Simulation summary

We ran GGA-PBEsol on the (010) surface of Ga2AlAsSe3 (Cm) (7.7 Å film) (remark: doubtful: the cells may differ in a second way, such as a distortion that only some of them made, so their differences needn't come from the stated change) and found that its computed VBM–CBM gap is 1.77 eV. When a Pb2SSe(101) slab (P4/nmm) (12.3 Å film) is calculated with PET-OMat-S (machine-learned potential), the specific surface energy is 0.30 J m⁻². When Ag2Br6Ru (R-3) is calculated with rVV10, the net magnetization is 0.22 Bohr magnetons per atom. When AsS5Y6 (C2/m) is calculated with mBEEF (remark: doubtful: it includes the strain energy of another functional's geometry), the heat of formation is -2.10 eV per atom. When Al5Mo (R-3c) is calculated with HSE06, the electronic density of states near the Fermi level (within about 0.4 eV) is 0.228 states/eV per atom. When CuC3NH4I (P-1) is calculated with r2SCAN+D3(BJ), the heat of formation is -0.17 eV per atom. We ran PET-OMat-S (machine-learned potential) on an Al5AsNP3(010) slab (Imm2) (5.7 Å film) and found that its specific surface energy is 0.89 J m⁻². We ran PET-OMat-S (machine-learned potential) on a Ge2Si2Y3(001) slab (C2/m) (6.7 Å film) and found that its specific surface energy is 0.88 J m⁻². When a (010)-oriented slab of Ge4ScTi (about 9 Å thick (on the ordered crystal's own axes), with Y for the outermost Sc) is calculated with HSE06, the net magnetization is 0.07 Bohr magnetons per atom. We ran r²SCAN on a Co2Ge2Ni(11-20) slab (P-6m2) (3.9 Å film) (remark: not the ground state) and found that its computed VBM–CBM gap is 0.00 eV. We ran GGA-PBEsol on Sn at the Sb position in SbTi3 (Pm-3n) (1 in 8) and found that its substitution energy is 0.34 eV. When the (11-20) surface of SnHgS2 (P-3m1) (7.3 Å film) is calculated with rev-vdW-DF2, the E_vac − E_VBM is 4.89 eV. We ran GGA-PBEsol on Na2Se4TaV (P-6m2) (remark: doubtful: the gap is so narrow that the bands may be inverted) and found that its hole effective mass mh* harmonically averaged over directions is 0.472 mₑ. We ran AM05 on an AuKS3(001) slab (C2/c) (6.9 Å film) and found that its E_vac − E_VBM is 4.71 eV. When a neutral vacancy on the O sublattice (next to 1 Ca, 1 Mn and 1 W) in double perovskite Ca2MnO6W (40-atom cell) is calculated with r²SCAN (remark: not the ground state), the maximum site-projected spin moment is 4.282 μB. When AgZn7Ga4 (P-3m1) is calculated with N12, the electronic density of states near the Fermi level (within about 0.4 eV) is 0.308 states/eV per atom. We ran MS-B86bl on MgCd3O4 (Pmmm) and found that its volume per atom is 12.7 A^3/atom. We ran DSH on N at the O position (site 1 of 3) in GaO3Y (C2/c) (1 in 24) and found that its computed largest eigenvalue gap in the neighborhood of the Fermi level is 4.431 eV, its computed energy separation between the highest filled and lowest empty states is 4.431 eV, its M_tot per cell is 1 μB and its maximum site-projected spin moment is 0.692 μB. When Al3Cu (R-3m) is calculated with EAM (force field), the volume per atom is 14.5 A^3/atom. When C40 vanadium disilicide (P6422) is calculated with PET-OMat-S (machine-learned potential), the volume per atom is 12.8 A^3/atom. In experiments on it, the volume is 12.82 Å³/atom (diffraction). We ran HSE12s on W substituting for Ta in HfTa2Nb2C5 (R-3m) (1 in 8) and found that its electronic density of states near the Fermi level (within about 0.4 eV) is 0.234 states/eV per atom. When Au at the Ni position in AgCu2Ni (P4/mmm) (1 in 8) is calculated with HSE06, the electronic density of states near the Fermi level (within about 0.4 eV) is 0.294 states/eV per atom. We ran r²SCAN on AlIn3P2Sb2 (Amm2) and found that its a is 4.346 Å, its cell length b is 8.618 Å and its length of lattice vector c is 12.27 Å. We ran r2SCAN+D4 on the (11-20) surface of UBi2O6 (P-3m1) (5.8 Å film) (remark: doubtful: it includes the strain energy of another functional's geometry) and found that its specific surface energy is 0.62 J m⁻². When I8Pd4Se3Te (Cm) is calculated with r2SCAN+D3(BJ), the average distance from Te to its 3 nearest neighbors is 2.758 Å and the average distance from Se to its 3 nearest neighbors is 2.522 Å. When a C2N2NbZr3(11-20) slab (R-3m) (4.8 Å film) is calculated with MACE-MPA-0 (machine-learned potential), the specific surface energy is 2.82 J m⁻². We ran GGA-PBEsol on a neutral Y-on-Ge antisite (site 1 of 2) in Y8Ge5Te (I-4) (28-atom cell) and found that its electronic density of states near the Fermi level (within about 0.4 eV) is 0.799 states/eV per atom. We ran r²SCAN on S substituting for Se in Cu2HgSnSeTe3 (Cm) (1 in 4) and found that its substitution energy is -0.04 eV. We ran r2SCAN+SOC on a neutral Rh-on-Mo antisite (site 1 of 2) in IrMo2Rh (Pmm2) (32-atom cell) and found that its electronic density of states near the Fermi level (within about 0.4 eV) is 0.696 states/eV per atom. When O at the N position (site 6 of 7) in Cr3HfN7Ti3 (I4mm) (14.3% O) is calculated with PBEsol+DMFT (remark: not the ground state), the largest long-lived d-shell local moment in the paramagnetic state is 3.804 μB and the max. instantaneous d moment is 3.909 μB. We ran r²SCAN on HfZr7Si8 (Cm) and found that its average distance from Hf to its 7 nearest neighbors is 2.775 Å and its average distance from Zr to its 7 nearest neighbors is 2.785 Å. We ran rMS-RPBEl on Ca2LaNbO6 (R3) and found that its computed largest eigenvalue gap in the neighborhood of the Fermi level is 4.059 eV and its computed energy separation between the highest filled and lowest empty states is 4.059 eV.